Simulation summary

| formula | space group | theory | remark | computed band gap [eV] | experiment |
|---|---|---|---|---|---|
| CO5Sb2 | Cm | hybrid DFT (HSE06) | - | 3.61 | - |
| C7H9N3S | P21/c | hybrid DFT (HSE06) | - | 4.34 | - |
| La3PSe2 | C2/c | hybrid DFT (HSE06) | - | 0.00 | - |
| AuPb4Rb3 | Pmmn | hybrid DFT (HSE06) | - | 0.67 | - |
| FO3TlU | P21/m | hybrid DFT (HSE06) | - | 3.64 | - |
| CHoN2O2Tb | P3m1 | DFT (r2SCAN) | 4f levels left out | 4.34 | - |
| B3Ba5BrO9 | C2221 | hybrid DFT (HSE06) | - | 5.42 | - |
| NiSe6V2 | C2/m | hybrid DFT (HSE06) | - | 0.00 | - |
| GaPt9V2 | P4/mmm | DFT (r2SCAN) | - | 0.00 | - |
| cubic perovskite F3KMn | Pm-3m | GW (G₀W₀@r²SCAN) | - | 6.39 | - |
| Ag4Mg6Y | P-6m2 | DFT (r2SCAN) | - | 0.00 | - |
| N6Na3NbTa2 | C2/m | hybrid DFT (HSE06) | - | 2.11 | - |
| Ca2LuNbO6 | P21/c | hybrid DFT (HSE06) | - | 5.01 | - |
| C14H8N6S2 | P-1 | r²SCAN+rVV10 | - | 2.76 | - |
| FeMnP2Zr | I-4m2 | DFT (r2SCAN) | - | 0.00 | - |
| NiO6Sr3Zn | R-3c | hybrid DFT (HSE06) | - | 3.15 | - |
| Bi2O5Ti | Pnma | hybrid DFT (HSE06) | - | 3.74 | - |
| As2Ba2Sr | P21/c | hybrid DFT (HSE06) | - | 1.90 | - |
| In2PSb | I-42d | hybrid DFT (HSE06) | - | 0.76 | - |
| InCl4 | C2/m | hybrid DFT (HSE06) | - | 4.25 | - |
| Ag2HfS3 | Cmce | hybrid DFT (HSE06) | - | 1.96 | - |
| BrORb3 | Pm-3m | hybrid DFT (HSE06) | - | 1.61 | - |
| Fe2Li3Ni2O8 | P-1 | r²SCAN+U | - | 0.10 | - |
| Al3GaN4 | Cm | hybrid DFT (HSE06) | - | 4.89 | Al0.75Ga0.25N (alloy, wurtzite, P63mc): band gap = 5.25 eV (film, 300 K, deep-UV photoluminescence) |
| SrFe2F6 | C2/m | hybrid DFT (HSE06) | - | 3.61 | - |
| N2SY4Zn | P-6m2 | DFT (r2SCAN) | - | 0.00 | - |
| In4PSb3 | Pmm2 | hybrid DFT (HSE06) | - | 0.27 | - |
| MoS6V3 | P6322 | hybrid DFT (HSE06) | - | 0.63 | - |
| AgBr5CdK2 | Cmc21 | hybrid DFT (HSE06) | - | 3.42 | - |
| GaLa2Pt3Si4 | P-4m2 | DFT (r2SCAN) | - | 0.00 | - |
| Cd3F12NaRb4 | Im-3m | hybrid DFT (HSE06) | - | 0.00 | - |
| MoSe2Te4W2 | P-6m2 | hybrid DFT (HSE06) | - | 0.46 | - |